{"compound": "Sr3SnTi2O9", "space_group": "P4/mmm", "method": "rigid-ion Morse (force field)", "polycrystalline shear modulus in the Voigt-Reuss-Hill approximation [GPa]": 96.05, "Young's modulus E in the Hill approximation [GPa]": 240.9, "second-order elastic constant C11 [GPa]": 265.5, "second-order elastic constant C12 [GPa]": 109.1, "second-order elastic constant C13 [GPa]": 112.2, "second-order elastic constant C33 [GPa]": 272.1}
{"compound": "CoCuSi2As2", "space_group": "R3m", "method": "SevenNet-l3i5 (machine-learned potential)", "polycrystalline shear modulus in the Voigt-Reuss-Hill approximation [GPa]": 23.50, "Young's modulus E in the Hill approximation [GPa]": 66.58, "second-order elastic constant C11 [GPa]": 197.4, "second-order elastic constant C12 [GPa]": 125.8, "second-order elastic constant C13 [GPa]": 108.2, "second-order elastic constant C33 [GPa]": 146.1}
{"compound": "Al2SeS", "space_group": "Pmn21", "method": "MACE-MPA-0 (machine-learned potential)", "remark": "doubtful: it relaxed to a cell whose proportions differ from the given one's by over 8%", "polycrystalline shear modulus in the Voigt-Reuss-Hill approximation [GPa]": 16.37, "Young's modulus E in the Hill approximation [GPa]": 43.39, "Poisson's ratio (Voigt–Reuss–Hill average)": 0.325, "longitudinal acoustic velocity (polycrystalline average) [km s⁻¹]": 4.819, "polycrystalline transverse sound velocity [km s⁻¹]": 2.452, "elastic-constant Debye temperature T_D [K]": 279.2}
{"compound": "InGaSc2N4", "space_group": "P-42m", "system": "on the lattice of InGaAl2N4", "method": "GGA-PBE", "polycrystalline shear modulus in the Voigt-Reuss-Hill approximation [GPa]": 23.62, "Young's modulus E in the Hill approximation [GPa]": 68.77, "second-order elastic constant C11 [GPa]": 270.5, "second-order elastic constant C12 [GPa]": 263.7, "second-order elastic constant C13 [GPa]": 243.7}
{"compound": "NbW2CN2", "space_group": "P-6m2", "method": "PET-OMAD-S (machine-learned potential)", "polycrystalline shear modulus in the Voigt-Reuss-Hill approximation [GPa]": 203.7, "Young's modulus E in the Hill approximation [GPa]": 511.2, "second-order elastic constant C11 [GPa]": 584.1, "second-order elastic constant C12 [GPa]": 207.8, "second-order elastic constant C13 [GPa]": 211.7, "second-order elastic constant C33 [GPa]": 708.1}
{"compound": "SnSb2Se2Te2", "space_group": "R-3m", "method": "PET-OMat-S (machine-learned potential)", "polycrystalline shear modulus in the Voigt-Reuss-Hill approximation [GPa]": 16.48, "Young's modulus E in the Hill approximation [GPa]": 44.29, "second-order elastic constant C11 [GPa]": 67.31, "second-order elastic constant C12 [GPa]": 36.39, "second-order elastic constant C13 [GPa]": 37.10, "second-order elastic constant C33 [GPa]": 68.98}
{"compound": "Ba2NbZrO6", "space_group": "P4/mmm", "method": "SevenNet-0 (machine-learned potential)", "polycrystalline shear modulus in the Voigt-Reuss-Hill approximation [GPa]": 74.81, "Young's modulus E in the Hill approximation [GPa]": 192.6, "second-order elastic constant C11 [GPa]": 271.8, "second-order elastic constant C12 [GPa]": 88.28, "second-order elastic constant C13 [GPa]": 90.32, "second-order elastic constant C33 [GPa]": 276.8}
{"compound": "SrAs2O6", "space_group": "P-31m", "method": "GGA-PBE", "polycrystalline shear modulus in the Voigt-Reuss-Hill approximation [GPa]": 58.07, "Young's modulus E in the Hill approximation [GPa]": 148.2, "second-order elastic constant C11 [GPa]": 259.3, "second-order elastic constant C12 [GPa]": 98.58, "second-order elastic constant C13 [GPa]": 49.71}
{"compound": "InSb", "space_group": "P63mc", "system": "on the lattice of GaSb", "method": "BLYP", "polycrystalline shear modulus in the Voigt-Reuss-Hill approximation [GPa]": 15.81, "Young's modulus E in the Hill approximation [GPa]": 44.04, "second-order elastic constant C11 [GPa]": 91.91, "second-order elastic constant C12 [GPa]": 65.60, "second-order elastic constant C13 [GPa]": 47.45, "second-order elastic constant C33 [GPa]": 110.6, "experiment": "unstrained InSb (F-43m): shear modulus 23 GPa (isotropic average); unstrained InSb (zincblende, F-43m): Young's modulus 61.9 GPa (isotropic polycrystal average)"}
{"compound": "CaMg2Bi2", "space_group": "P-3m1", "method": "PET-OMAD-S (machine-learned potential)", "polycrystalline shear modulus in the Voigt-Reuss-Hill approximation [GPa]": 23.86, "Young's modulus E in the Hill approximation [GPa]": 58.45, "second-order elastic constant C11 [GPa]": 68.31, "second-order elastic constant C12 [GPa]": 22.65, "second-order elastic constant C13 [GPa]": 19.01, "second-order elastic constant C33 [GPa]": 61.57}
{"compound": "Ti3NbAl2C2", "space_group": "P-6m2", "method": "SevenNet-l3i5 (machine-learned potential)", "polycrystalline shear modulus in the Voigt-Reuss-Hill approximation [GPa]": 70.36, "Young's modulus E in the Hill approximation [GPa]": 181.6, "ω_max(Γ) of the simulation cell [cm-1]": 550.1, "total-energy difference E − E(ordered P3m1) [meV per atom]": 0.292}
{"compound": "InGa3Sb4", "space_group": "Amm2", "method": "r²SCAN", "polycrystalline shear modulus in the Voigt-Reuss-Hill approximation [GPa]": 29.55, "Young's modulus E in the Hill approximation [GPa]": 73.92, "Poisson's ratio (Voigt–Reuss–Hill average)": 0.251, "H_V (empirical estimate) [GPa]": 4.462, "longitudinal acoustic velocity (polycrystalline average) [km s⁻¹]": 4.007, "polycrystalline transverse sound velocity [km s⁻¹]": 2.311}
{"compound": "SrNiSi2O6", "space_group": "C2/c", "method": "rigid-ion Morse (force field)", "polycrystalline shear modulus in the Voigt-Reuss-Hill approximation [GPa]": 60.21, "Young's modulus E in the Hill approximation [GPa]": 153.2, "Poisson's ratio (Voigt–Reuss–Hill average)": 0.272, "longitudinal acoustic velocity (polycrystalline average) [km s⁻¹]": 6.750, "polycrystalline transverse sound velocity [km s⁻¹]": 3.777, "elastic-constant Debye temperature T_D [K]": 550.7}
{"compound": "tungsten disulfide", "space_group": "P63/mmc", "system": "lattice parameters set to WSe2 values", "method": "rev-vdW-DF2", "polycrystalline shear modulus in the Voigt-Reuss-Hill approximation [GPa]": 25.11, "Young's modulus E in the Hill approximation [GPa]": 57.23, "second-order elastic constant C11 [GPa]": 170.0, "second-order elastic constant C12 [GPa]": 37.02, "second-order elastic constant C13 [GPa]": -3.78, "experiment": "WS2 (P63/mmc): Young's modulus 302.4 GPa (monolayer)"}
{"compound": "KLaZr2O6", "space_group": "P4/mmm", "method": "MACE-MPA-0 (machine-learned potential)", "polycrystalline shear modulus in the Voigt-Reuss-Hill approximation [GPa]": 79.35, "Young's modulus E in the Hill approximation [GPa]": 205.0, "second-order elastic constant C11 [GPa]": 291.8, "second-order elastic constant C12 [GPa]": 82.65, "second-order elastic constant C13 [GPa]": 99.61, "second-order elastic constant C33 [GPa]": 334.3}
{"compound": "BaCaSn2O6", "space_group": "P4/mmm", "method": "MACE-MPA-0 (machine-learned potential)", "polycrystalline shear modulus in the Voigt-Reuss-Hill approximation [GPa]": 80.13, "Young's modulus E in the Hill approximation [GPa]": 202.3, "second-order elastic constant C11 [GPa]": 262.8, "second-order elastic constant C12 [GPa]": 87.46, "second-order elastic constant C13 [GPa]": 77.55, "second-order elastic constant C33 [GPa]": 266.6}
{"compound": "In8PAs6Sb", "space_group": "Pmm2", "method": "PET-OMAD-S (machine-learned potential)", "polycrystalline shear modulus in the Voigt-Reuss-Hill approximation [GPa]": 24.70, "Young's modulus E in the Hill approximation [GPa]": 64.05}
{"compound": "Y2CuGa8", "space_group": "P4/mmm", "method": "PET-OMat-S (machine-learned potential)", "polycrystalline shear modulus in the Voigt-Reuss-Hill approximation [GPa]": 32.89, "Young's modulus E in the Hill approximation [GPa]": 84.51, "second-order elastic constant C11 [GPa]": 106.1, "second-order elastic constant C12 [GPa]": 41.03, "second-order elastic constant C13 [GPa]": 43.84, "second-order elastic constant C33 [GPa]": 120.0}
{"compound": "Cu", "space_group": "Fm-3m", "method": "EAM (force field)", "polycrystalline shear modulus in the Voigt-Reuss-Hill approximation [GPa]": 47.95, "Young's modulus E in the Hill approximation [GPa]": 128.9, "second-order elastic constant C11 [GPa]": 170.0, "second-order elastic constant C12 [GPa]": 121.8, "second-order elastic constant C44 [GPa]": 75.78, "Poisson's ratio (Voigt–Reuss–Hill average)": 0.344, "experiment": "shear modulus 45 GPa (approximate), Young's modulus 130 GPa (soft), C11 176.2 GPa (single crystal, extrapolated to 0 K), C12 122.5 GPa (fcc), C44 75.4 GPa (at room temperature, by averaging published measurements, on single crystals), Poisson's ratio 0.35 (annealed)"}
{"compound": "MgZnS2", "space_group": "P-4m2", "method": "MACE-MPA-0 (machine-learned potential)", "polycrystalline shear modulus in the Voigt-Reuss-Hill approximation [GPa]": 24.35, "Young's modulus E in the Hill approximation [GPa]": 64.80, "second-order elastic constant C11 [GPa]": 107.1, "second-order elastic constant C12 [GPa]": 29.61, "second-order elastic constant C13 [GPa]": 53.98, "second-order elastic constant C33 [GPa]": 84.32}
{"compound": "NiCuAl", "space_group": "P3m1", "method": "EAM (force field)", "remark": "doubtful: it relaxed to a cell whose proportions differ from the given one's by over 8%", "polycrystalline shear modulus in the Voigt-Reuss-Hill approximation [GPa]": 24.66, "Young's modulus E in the Hill approximation [GPa]": 65.89, "second-order elastic constant C11 [GPa]": 109.5, "second-order elastic constant C12 [GPa]": 48.77, "second-order elastic constant C13 [GPa]": 38.89, "second-order elastic constant C33 [GPa]": 131.0}
{"compound": "YSc4N5", "space_group": "C2/m", "method": "GGA-PBEsol", "polycrystalline shear modulus in the Voigt-Reuss-Hill approximation [GPa]": 151.9, "Young's modulus E in the Hill approximation [GPa]": 363.5, "Poisson's ratio (Voigt–Reuss–Hill average)": 0.197, "longitudinal acoustic velocity (polycrystalline average) [km s⁻¹]": 9.181, "polycrystalline transverse sound velocity [km s⁻¹]": 5.643, "elastic-constant Debye temperature T_D [K]": 814.5}
{"compound": "MgCdIn4S8", "space_group": "F-43m", "method": "PET-OMAD-S (machine-learned potential)", "polycrystalline shear modulus in the Voigt-Reuss-Hill approximation [GPa]": 22.16, "Young's modulus E in the Hill approximation [GPa]": 59.99, "second-order elastic constant C11 [GPa]": 84.78, "second-order elastic constant C12 [GPa]": 59.90, "second-order elastic constant C44 [GPa]": 32.61, "Poisson's ratio (Voigt–Reuss–Hill average)": 0.353}
{"compound": "PbSrZr2O6", "space_group": "Fm-3m", "method": "LDA", "polycrystalline shear modulus in the Voigt-Reuss-Hill approximation [GPa]": 91.78, "Young's modulus E in the Hill approximation [GPa]": 235.3, "second-order elastic constant C11 [GPa]": 361.7, "second-order elastic constant C12 [GPa]": 88.87, "second-order elastic constant C44 [GPa]": 70.05}